DFT results

CdO (P63/m); r2SCAN (remark: without LO-TO splitting); highest Γ-point phonon frequency: 549 cm-1; vs experiment: CdO (rocksalt, Fm-3m): highest zone-centre phonon 262 cm⁻¹ (infrared measurements)
IrIn2 (C2/m), +4.5% biaxial strain in the (001) plane; r2SCAN (remark: without LO-TO splitting); highest Γ-point phonon frequency: 168 cm-1
HfMnAu4 (No. 123); HSE12s (remark: without LO-TO splitting); highest Γ-point phonon frequency: 171 cm-1
CaGeIn4O8 (R3m); r2SCAN (remark: without LO-TO splitting); highest Γ-point phonon frequency: 663 cm-1
MgCdSe2 (P4/mmm); BEEF-vdW (remark: without LO-TO splitting); highest Γ-point phonon frequency: 163 cm-1
K4H2ClBr (P2/m), +3% biaxial strain in the (001) plane; PET-OMat-S (machine-learned potential) (remark: without LO-TO splitting); highest Γ-point phonon frequency: 539 cm-1
CsCo2P2 (I4/mmm); PET-OMat-S (machine-learned potential) (remark: without LO-TO splitting); highest Γ-point phonon frequency: 376 cm-1
Ca2PF (Pmmn), +3% biaxial strain in the (001) plane, other dimensions held; PBEsol+D3 (remark: without LO-TO splitting); highest Γ-point phonon frequency: 320 cm-1
Ca4AsP11 (P1), -1% biaxial strain in the (100) plane; PBEsol (remark: without LO-TO splitting); highest Γ-point phonon frequency: 456 cm-1
α-PbBiVO5, uniaxial strain ε = -1.5% along [001]; PBEsol (remark: without LO-TO splitting); highest Γ-point phonon frequency: 849 cm-1
Sn2Cd3STe4 (R3m); PBEsol (remark: without LO-TO splitting); highest Γ-point phonon frequency: 240 cm-1
CoPt3 (No. 12); PBEsol (remark: without LO-TO splitting); highest Γ-point phonon frequency: 218 cm-1
MoBr6 (No. 148); rVV10 (remark: without LO-TO splitting); highest Γ-point phonon frequency: 217 cm-1
ε-InSe (No. 187), ε = +2.4% along [0001], all other strain components zero; HSE06+D3 (remark: without LO-TO splitting); highest Γ-point phonon frequency: 229 cm-1; vs experiment: unstrained InSe (P-6m2): highest zone-centre phonon 226 cm⁻¹ (Raman scattering)
SrPdAl3 (I4mm), +2.25% shear strain between [001] and [110]; HISS (remark: without LO-TO splitting); highest Γ-point phonon frequency: 292 cm-1
PtS2 (Fd-3m); PBEsol (remark: without LO-TO splitting); highest Γ-point phonon frequency: 349 cm-1; vs experiment: PtS2 (P-3m1): highest zone-centre phonon 343 cm⁻¹ (film, Raman)
Ba4PtP (P2/m); r2SCAN (remark: without LO-TO splitting); highest Γ-point phonon frequency: 208 cm-1
LiO2Cl (No. 63), 2 GPa; LDA (remark: without LO-TO splitting); highest Γ-point phonon frequency: 824 cm-1
Ba2SrAs2 (P-3m1), +0.75% biaxial strain in the (0001) plane; LDA (remark: without LO-TO splitting); highest Γ-point phonon frequency: 145 cm-1
TaRh2 (No. 63), ε_biax = -3.6% in the (010) plane; PBEsol (remark: without LO-TO splitting); highest Γ-point phonon frequency: 252 cm-1
CoGe (No. 62), ε_biax = -3% in the (010) plane, all other strains zero; PET-OMAD-S (machine-learned potential) (remark: without LO-TO splitting); highest Γ-point phonon frequency: 340 cm-1
Li2Mg2TlGaO6 (No. 5), ε_biax = +1.5% in the (001) plane, all other strains zero; r2SCAN (remark: without LO-TO splitting); highest Γ-point phonon frequency: 575 cm-1
PdMgSn (No. 216); PBEsol (remark: without LO-TO splitting); highest Γ-point phonon frequency: 229 cm-1
SnGe7 (No. 156); r2SCAN (remark: without LO-TO splitting); highest Γ-point phonon frequency: 285 cm-1; vs experiment: Ge0.875Sn0.125 (alloy, diamond cubic, biaxially strained, Fd-3m): highest zone-centre phonon 291.1 cm⁻¹ (film, 300 K, Raman spectroscopy)
TaSe2 (No. 166), +1.12% shear, axes [1-100] and [11-20]; HSE06+D3(BJ) (remark: without LO-TO splitting); highest Γ-point phonon frequency: 290 cm-1
NaCuGaBO4 (I-4); MACE-MPA-0 (machine-learned potential) (remark: without LO-TO splitting); highest Γ-point phonon frequency: 833 cm-1
Ag2Zn (I4/mmm), +2.4% biaxial strain in the (100) plane; MACE-MPA-0 (machine-learned potential) (remark: doubtful: it relaxed to a cell whose proportions differ from the given one's by over 8%; without LO-TO splitting); highest Γ-point phonon frequency: 144 cm-1
TiRuCoGa (No. 216); HSEsol (remark: without LO-TO splitting); highest Γ-point phonon frequency: 282 cm-1
Al4As3Sb (No. 25), 6 GPa; r2SCAN (remark: without LO-TO splitting); highest Γ-point phonon frequency: 408 cm-1
Zn5SeTe4 (I-4); r2SCAN (remark: without LO-TO splitting); highest Γ-point phonon frequency: 200 cm-1
CdZn3Se2Te2 (No. 6); HSE06 (remark: without LO-TO splitting); highest Γ-point phonon frequency: 206 cm-1
Hf3Bi2 (No. 166); r2SCAN (remark: without LO-TO splitting); highest Γ-point phonon frequency: 157 cm-1